We ran MACE-MPA-0 (machine-learned potential) on Cs2LuInI6 [P4/mmm] and found that its cell volume per atom is 49.5 Å³/atom.

When Ni9TiZrY [R3m] (+2% biaxial strain in the (0001) plane) is calculated with SevenNet-0 (machine-learned potential), the cell volume per atom is 13.7 Å³/atom.

When chalcopyrite AgAlS2 [I-42d] (-2% biaxial strain in the (100) plane) is calculated with PBEsol+D3, the cell volume per atom is 20.2 Å³/atom. Experimentally, unstrained AgAlS2 (I-42d) has a volume of 20.80 Å³/atom (diffraction).

We ran GGA-PBEsol on AlHg2AgSe2S2 [P1] and found that its cell volume per atom is 24.7 Å³/atom.

We ran PET-OMat-S (machine-learned potential) on Ge6Si3C [I-4m2] and found that its cell volume per atom is 20.1 Å³/atom.

We ran PET-OMat-S (machine-learned potential) on AlRu5Ta4 [P4/mmm] and found that its cell volume per atom is 15.5 Å³/atom.

When ScSiTe3 [R-3] is calculated with rev-vdW-DF2, the cell volume per atom is 30.2 Å³/atom.

When HfCdCu2Se4 [I-42m] (+1% uniaxial strain along [001]) is calculated with r²SCAN, the cell volume per atom is 24.4 Å³/atom.

When SnZrSe4 [P2/m] is calculated with vdW-DF-C09, the cell volume per atom is 25.6 Å³/atom.

When MoSnS2Se2 [Pm] (at 8 GPa) is calculated with BEEF-vdW, the cell volume per atom is 20.2 Å³/atom.

We ran GGA-PBEsol on MnK2I6 [Fm-3m] and found that its cell volume per atom is 36.6 Å³/atom.

We ran GGA-PBEsol on Au3InSbBi [P21/m] and found that its cell volume per atom is 22.5 Å³/atom.

When C5As4 [R3c] (at 2 GPa) is calculated with DFT-LDA, the cell volume per atom is 12.6 Å³/atom.

We ran r2SCAN+D4 on C2H8N2 [P2_1/c] (at 2 GPa) and found that its cell volume per atom is 6.2 Å³/atom. As measured, C2H8N2 (P21/c) at ambient pressure has a volume of 7.04 Å³/atom (296 K, diffraction).

We ran BEEF-vdW on RhKCl6 [R-3] and found that its cell volume per atom is 26.7 Å³/atom.

We ran r²SCAN on Ba3SiS4O [R3m] (at 1 GPa) and found that its cell volume per atom is 27.4 Å³/atom.